(001)-oriented Ti$_{5}$C$_{4}$O surface (Immm), 22.8 Å thick film by r²SCAN+rVV10 => electron work function 3.5 eV
CrAl$_{2}$ intermetallic (I4$_{1}$/amd) by HSE06 hybrid DFT => net magnetic moment μ 1.1 μ_B/atom
Ga$_{6}$NP$_{5}$ (P3m1), neutral V$_{\mathrm{P}}$ (site 5 of 5), supercell size: 48 atoms, reference: pure elements by DFT (PBEsol) => E$_{f}$ 2.9 eV
zirconium titanium nitride ZrTi$_{4}$N$_{2}$ (R$\bar{3}$m), Fe$_{\mathrm{Ti}}$ (site 2 of 2), site fraction 1/16 by PBEsol+DMFT => largest lasting magnetic moment of any d shell in the paramagnetic regime 1.400 Bohr magnetons, largest unscreened (instantaneous) d-shell local moment 2.291 Bohr magnetons
InSiS$_{3}$ (P$\bar{3}$1m), Al$_{\mathrm{Si}}$, site fraction 1/6 by TM => total spin magnetic moment of the cell 0.999 Bohr magnetons, largest atomic spin magnetic moment 0.135 Bohr magnetons
rubidium silver zinc selenide RbAgZnSe$_{2}$ (C2/m) by HSE06 hybrid DFT => theoretical largest E$_{g}$ near the Fermi energy 2.462 eV, theoretical highest occupied to lowest unoccupied eigenvalue gap 2.462 eV
CdZnGeSe$_{4}$ (I$\bar{4}$), Ga$_{\mathrm{Zn}}$, site fraction 1/5 by WC => theoretical largest E$_{g}$ near the Fermi energy 0.646 eV, theoretical highest occupied to lowest unoccupied eigenvalue gap 0.000 eV
cubic BP by r2SCAN meta-GGA => cell volume per atom 12 Å³ per atom [experimental value: volume 11.68 Å³/atom (diffraction)]
calcium palladium gold arsenide Ca$_{2}$Pd$_{3}$AuAs$_{4}$ (P$\bar{4}$m2), neutral V$_{\mathrm{As}}$ (site 2 of 3), 40 atoms per supercell by DFT (PBEsol) (remark: doubtful: it relaxed to a cell whose proportions differ from the given one's by over 8%) => density of states within about 0.4 eV of the Fermi energy 0.421 states/eV per atom
(100)-oriented Sr$_{3}$AsBi surface (Pmmn), 7.2 Å thick film by r2SCAN meta-GGA => γ$_{surf}$ 0.7 J/m^2
UCaO4 (R-3m), neutral U vacancy, 24-atom cell, from the pure elements by SevenNet-l3i5 (machine-learned potential) => E$_{f}$ 21.2 eV
GeSb$_{2}$Te$_{4}$ (R3m), vanadium incorporated on the germanium sublattice, site fraction 1/4 by PBEsol+DMFT => largest lasting magnetic moment of any d shell in the paramagnetic regime 3.179 Bohr magnetons, largest unscreened (instantaneous) d-shell local moment 3.352 Bohr magnetons
Sc$_{2}$TeSe (R$\bar{3}$m), neutral Se$_{\mathrm{i}}$, supercell size: 28 atoms, reference: pure elements by DFT (PBEsol) => E$_{f}$ 2.1 eV
TbCu4In (F-43m), Y atom occupying a Tb lattice site, 1 in 4 by PBEsol+SOC => density of states within about 0.4 eV of the Fermi energy 0.890 states/eV per atom, total spin magnetic moment of the cell 17.83 Bohr magnetons, largest atomic spin magnetic moment 5.686 Bohr magnetons, maximum on-site orbital magnetic moment (absolute value) 1.866 Bohr magnetons
(010)-oriented K$_{2}$HOCl surface (P2$_{1}$/m), 8.3 Å thick film by HSE06 hybrid DFT => ionization energy 5.9 eV
calcium magnesium phosphide CaMgP (I4/mmm), (100) surface plane, 4.1 Å thick film by r2SCAN meta-GGA => average nearest-neighbor distance 2.722 Å, separation of the film's two opposite outermost atomic planes 3.283 Å, separation of the closest pair of atoms 2.673 Å